trigonal SnGe2 in P-3m1, No. 164, ε_biax = -0.5% in the (0001) plane; PET-OMat-S (machine-learned potential); volume 28 Å³ per atom
cubic cobalt distannide in Fm-3m, No. 225; PBEsol; volume 19 Å³ per atom [observed: CoSn2 (I4/mcm): volume = 18.42 Å³/atom (diffraction)]
monoclinic Al4AsSbBi2 in P2/m, No. 10, pressure: 2 GPa; PET-MAD-S 1.6 (machine-learned potential); volume 23 Å³ per atom
orthorhombic RaAu2Cl6 in Immm, No. 71; PBEsol; volume 27 Å³ per atom